First-principles data

Within r²SCAN+rVV10, a (131) slab of potassium hafnium telluride K2HfTe3 in No. 12 is found to have a γ_surf of 0.29 J m⁻².
A (100) slab of As8BrIn23MnSe23 in No. 8 was studied in r²SCAN+rVV10 (remark: may be polar), where its γ_surf equals 0.55 J m⁻².
Within r²SCAN+rVV10, a (001) slab of H2O4ScTl in No. 6 (remark: may be polar) is found to have a γ_surf of 0.61 J m⁻².
L21 Co2MnTi was studied in DFT (r2SCAN), where its shear modulus of elasticity equals 97 GPa and its Young's modulus (Y) equals 243 GPa.
Experimentally, LaCrO3 (Pnma) has an ordered moment of 2.49 μB (powder, for Cr, neutron diffraction). Within r²SCAN+U, LaCrO3 in Pnma is found to have a max. atomic moment of 2.37 μ_B, a net magnetization of 0.00 T and a magnetic energy difference ΔE = E_other − EFM (lowest-energy other order) of -63 meV per magnetic atom.
Within DFT (r2SCAN), the potassium rhodium oxide KRh2O4 in No. 59 (remark: the magnetic order is undecided) is found to have a max. atomic moment of 0.09 μ_B, a net magnetization of 0.00 T, an absolute spin polarisation at the Fermi level of 2 % and a magnetic energy difference ΔE = E_other − EFM (lowest-energy other order) of 1 meV per magnetic atom.
Within DFT (r2SCAN), a (201) slab of L10 CdPt is found to have a work function Φ of 4.33 eV.
OSb2Sr4 in No. 122 was studied in DFT (r2SCAN), where its net spin moment equals 0.00 μ_B/atom.